DFT results

LaAcTc2O10 in P-4m2, tetragonal by r²SCAN with independent particles and HSE06's gap, at long wavelengths => long-wavelength birefringence in the independent-particle approximation 0.117, long-wavelength refractive index (IPA) 2.09
Li6Zn2In4Ga8Se12S5 in P-3m1, trigonal by r²SCAN with independent particles and HSE06's gap, at long wavelengths => long-wavelength birefringence in the independent-particle approximation 0.023, long-wavelength refractive index (IPA) 2.57
La3AlCrS7 in P63, hexagonal by r²SCAN with independent particles and HSE06's gap, at long wavelengths => long-wavelength birefringence in the independent-particle approximation 0.357, long-wavelength refractive index (IPA) 2.59
SmCuO3 in Pnma, orthorhombic by r²SCAN+U with independent particles and r²SCAN+U's gap, at long wavelengths => long-wavelength birefringence in the independent-particle approximation 0.585, long-wavelength refractive index (IPA) 3.12
YZr3Ni5Sb5 in P1, triclinic by r²SCAN with independent particles and HSE06's gap, at long wavelengths => long-wavelength birefringence in the independent-particle approximation 0.032, long-wavelength refractive index (IPA) 4.07
MoO2Cl2 in C2/m by r²SCAN with independent particles and HSE06's gap, at long wavelengths => long-wavelength birefringence in the independent-particle approximation 0.259, long-wavelength refractive index (IPA) 2.12
NbO2Br in Pnma by r²SCAN+rVV10 with independent particles and HSE06's gap, at long wavelengths => long-wavelength birefringence in the independent-particle approximation 0.072, long-wavelength refractive index (IPA) 2.30
Nb2V4O9 in Pbcn, orthorhombic by r²SCAN+U with independent particles and r²SCAN+U's gap, at long wavelengths => long-wavelength birefringence in the independent-particle approximation 0.195, long-wavelength refractive index (IPA) 2.87
Be2Si5H10 in P-1, triclinic by r²SCAN with independent particles and HSE06's gap, at long wavelengths => long-wavelength birefringence in the independent-particle approximation 0.374, long-wavelength refractive index (IPA) 1.89
K2CuHgSiAs3 in Pm by r²SCAN with independent particles and HSE06's gap, at long wavelengths => long-wavelength birefringence in the independent-particle approximation 1.716, long-wavelength refractive index (IPA) 3.20
LiSiSe in P-3m1, trigonal by r²SCAN with independent particles and HSE06's gap, at long wavelengths => long-wavelength birefringence in the independent-particle approximation 0.073, long-wavelength refractive index (IPA) 2.66
rock-salt TlBr in Fm-3m by r²SCAN with independent particles and HSE06's gap, at long wavelengths => long-wavelength birefringence in the independent-particle approximation 0.000, long-wavelength refractive index (IPA) 2.15; vs experiment: TlBr (Pm-3m): refractive index 2.418 (at 589 nm)
GeS in Cmcm, orthorhombic by r²SCAN+D4 with independent particles and HSE06's gap, at long wavelengths => long-wavelength birefringence in the independent-particle approximation 0.492, long-wavelength refractive index (IPA) 2.83; vs experiment: GeS (Pnma): refractive index 3.48 (at 589 nm)
Ti4O5 in I4/m by r²SCAN+U with independent particles and r²SCAN+U's gap, at long wavelengths => long-wavelength birefringence in the independent-particle approximation 1.512, long-wavelength refractive index (IPA) 3.49
Lu2CuMnO6 in P21/c, monoclinic by r²SCAN+U with independent particles and r²SCAN+U's gap, at long wavelengths => long-wavelength birefringence in the independent-particle approximation 0.104, long-wavelength refractive index (IPA) 2.53
Al5Nb3O12 in P-3c1 by r²SCAN+rVV10 with independent particles and HSE06's gap, at long wavelengths => long-wavelength birefringence in the independent-particle approximation 0.593, long-wavelength refractive index (IPA) 2.39